Q: What does RPBE give for Ruddlesden-Popper Ba2PbO4 (I4/mmm) (compare: elements)?
A: The V_RPBE is 18.92 Å³ per atom and the RPBE enthalpy of formation ΔH_f at 0 K is -1.811 eV per atom.
In experiments on it, the volume is 17.44 Å³/atom (diffraction).

Task: estimate the RPBE result for HgB₂S₄ (I-4, No. 82) (compare: mixture).
Answer: V_RPBE 18.16 Å³ per atom and RPBE enthalpy of formation ΔH_f at 0 K -0.168 eV per atom